DFT-r2SCAN gives In2Ni9Mg (R-3m) a volume per atom of 13.0 Å^3/atom.
DFT-r2SCAN gives Y2ScPd9 (P4/mmm) a volume per atom of 16.7 Å^3/atom.
DFT-r2SCAN predicts that GaCoPt2 (P4/mmm) has a volume per atom of 14.0 Å^3/atom.
DFT-r2SCAN gives Pd5PbSb (P4/mmm) a volume per atom of 17.9 Å^3/atom.
DFT-r2SCAN predicts that RuRh5Pt6 (Immm) has a volume per atom of 14.5 Å^3/atom.
DFT-r2SCAN gives InTa4 (C2/m) a volume per atom of 18.7 Å^3/atom.
DFT-r2SCAN predicts that Ga4In9Y11 (Cmmm) has a volume per atom of 25.1 Å^3/atom.
r2SCAN+rVV10 predicts that Sr3Ir2Sb4 (C2/m) has a volume per atom of 26.9 Å^3/atom.
DFT-r2SCAN predicts that La2RuCu3Ga4 (P-4m2) has a volume per atom of 18.3 Å^3/atom.
DFT-r2SCAN predicts that Fe4Hf5Sc (P4/mmm) has a volume per atom of 17.1 Å^3/atom.
r2SCAN+rVV10 predicts that PaCuRbTe4 (P21/m) has a volume per atom of 31.5 Å^3/atom.
r2SCAN+U+rVV10 gives InMnKCl4 (P21/m) a volume per atom of 28.8 Å^3/atom.
DFT-r2SCAN gives PtNi2Ge (I4/mcm) a volume per atom of 12.6 Å^3/atom.
DFT-r2SCAN gives Sn2FeSc6 (P-62m) a volume per atom of 22.5 Å^3/atom.
r2SCAN+rVV10 gives La6Ge2Sb3Te (C2/m) a volume per atom of 33.2 Å^3/atom.
r2SCAN+rVV10 gives InBi2Rb3S6 (C2/m) a volume per atom of 27.3 Å^3/atom.
DFT-r2SCAN gives AuPdLaCa (Amm2) a volume per atom of 25.5 Å^3/atom.
DFT-r2SCAN gives YCu2Al4 (Pnma) a volume per atom of 16.3 Å^3/atom.
DFT-r2SCAN predicts that Sn4O9P2 (P-1) has a volume per atom of 18.0 Å^3/atom.
r2SCAN+U predicts that PuSrLi2Br8 (P-1) has a volume per atom of 33.6 Å^3/atom.
DFT-r2SCAN predicts that AgAc3SiS7 (P63) has a volume per atom of 25.0 Å^3/atom.
DFT-r2SCAN predicts that Zr6C4Sb (Cmcm) has a volume per atom of 15.8 Å^3/atom.
r2SCAN+rVV10 predicts that In4NaI5 (I4/m) has a volume per atom of 39.2 Å^3/atom.
r2SCAN+rVV10 predicts that Sr3Ba3As2P4 (P-62m) has a volume per atom of 31.8 Å^3/atom.
DFT-r2SCAN predicts that Ag3Ca4Si (R-3m) has a volume per atom of 24.4 Å^3/atom.
DFT-r2SCAN gives KFeCrS3 (P21/m) a volume per atom of 20.9 Å^3/atom.
DFT-r2SCAN gives SnFe13La6 (I4/mcm) a volume per atom of 20.3 Å^3/atom.
r2SCAN+rVV10 predicts that mercury monobromide (I4/mmm) has a volume per atom of 29.9 Å^3/atom. Experiment gives it a volume of 30.00 Å³/atom (diffraction).
DFT-r2SCAN predicts that InSc2C (P63/mmc) has a volume per atom of 18.6 Å^3/atom.
DFT-r2SCAN gives Al2CuCr (P4/mmm) a volume per atom of 13.6 Å^3/atom.
DFT-r2SCAN predicts that AgGd5S8 (I-4) has a volume per atom of 21.2 Å^3/atom.
DFT-r2SCAN predicts that Al2Ga2La (I4/mmm) has a volume per atom of 20.3 Å^3/atom.